Compound & Space group & Case & experimental value & Theory & Remark & Result \\
\hline
Fe$_{2}$S$_{2}$Se & - & atomically thin sheet & - & DFT-HSE06 & not the ground state; doubtful: this k-mesh is coarse for a metal & work function 5.6 eV \\
cubic SrTiO$_{3}$ & Pm-3m, #221 & biaxially strained by +2.4% in the (110) plane & - & rigid-ion Morse (force field) & - & energy relative to the unstrained cell 14.55 meV/atom; mean in-plane stress, positive in tension 7.747 GPa \\
LiHfZr$_{2}$ & Pmm2, #25 & uniaxial strain ∥ [001]: +1.5% & - & MACE-MPA-0 (machine-learned potential) & - & energy relative to the unstrained cell 0.844 meV/atom; uniaxial stress, positive in tension 0.878 GPa \\
anatase-type SnO$_{2}$ & I4$_{1}$/amd, #141 & biaxially strained by +1.2% in the (001) plane & unstrained SnO2 (rutile, P42/mnm): highest zone-centre phonon = 779.5 cm⁻¹ (powder, 80 K, Raman spectroscopy) & DFT-PBEsol & without LO-TO splitting & highest zone-center phonon frequency 693 cm⁻¹ \\
NaLiBa2P2 & P-62m & - & - & DFT-PBE & - & volume 28 Å³ per atom \\
Y$_{5}$Cr$_{2}$B$_{7}$ & Cmmm, #65 & - & - & DFT-PBE & - & largest spin moment on one atom 1.020 μB \\
In$_{2}$PBi & R3m, #160 & - & - & DFT-PBE & - & density of states within about 0.2 eV of the Fermi level 0.151 states/eV per atom; mean Fermi velocity 3.773 10⁵ m/s \\
MnBi$_{2}$Se$_{2}$Te$_{2}$ & - & atomically thin sheet & - & DFT-HSE06 & - & computed band gap 1.4 eV \\